DFT-PBE run on zincblende tin carbide finished: E_form = 0.75 eV/atom
DFT-PBEsol run on rock-salt InN [Fm-3m], (001) surface, 4.7 Å film finished: surface energy σ = 0.92 J m-2
DFT-PBE run on H4FeO2Cl2 [C2/m, monoclinic], neutral oxygen vacancy, 36-atom cell finished: mean radial shift ⟨Δr⟩ of the defect's first neighbours (negative if inward) = -0.756 Å, maximum host-atom displacement = 0.828 Å
DFT-r2SCAN run on KLaTiO4 [P4/nmm], (100) surface, 9.5 Å film finished: E_vac − E_VBM = 4.63 eV
PET-OMat-S (machine-learned potential) run on R8 germanium, substitutional indium impurity (site 2 of 2), 1 in 32 finished: energy of substitution = 0.45 eV
DFT-r2SCAN run on Al3In2As5 [C2, monoclinic], neutral arsenic vacancy (site 3 of 3), 40-atom cell (remark: doubtful) finished: net spin magnetic moment per cell = 1 Bohr magnetons, max. atomic spin moment m_s = 0.088 Bohr magnetons
DFT (LDA) run on B2CSe [R3m, rhombohedral], 2D form, 1 layer (remark: doubtful) finished: E_vac − E_VBM = 4.57 eV
DFT-PBEsol run on Mg16O15N [Im-3m, cubic] finished: lattice parameter a = 8.447 Å
PBE+D3(BJ) run on ZrHfS3Te [Cm, monoclinic] (remark: doubtful) finished: DOS near E_F (about ±0.2 eV) = 0.106 states/eV per atom
TPSS run on Ti2MgO4 [Cmcm, orthorhombic] finished: DOS near E_F (about ±0.4 eV) = 0.415 states/eV per atom
DFT-PBEsol run on Cu2Pt [P2_1/m, monoclinic], (001) face, 12.8 Å film finished: DOS near E_F (about ±0.2 eV) = 0.450 states/eV per atom
r2SCAN+rVV10 run on PtS2 (platinum(IV) sulfide) [P-3m1, trigonal], 2D form, 3 layers finished: calculated E_g = 0.69 eV [experimental value: PtS2 (1T layered, P-3m1): band gap = 1.03 eV (few layers, film, 3.8 nm, 77 K, STS)]
PET-MAD-S 1.6 (machine-learned potential) run on Mg2PBr [R3m, rhombohedral], (11-20) face, 16.9 Å film finished: surface energy σ = 0.44 J m-2
DFT-PBE run on BC8, 2D form, middle pair finished: calculated largest energy gap near the Fermi level = 0.210 eV, calculated ε(lowest unoccupied) − ε(highest occupied) = 0.000 eV
DFT (LDA) run on TiSSe [P-3m1] (remark: doubtful: it includes the strain energy of another functional's geometry) finished: E_form = -1.17 eV/atom
DFT-PBE run on hexagonal tungsten carbide [P-6m2, hexagonal], tantalum substituting for tungsten, 1 in 18 finished: DOS near E_F (about ±0.4 eV) = 0.185 states/eV per atom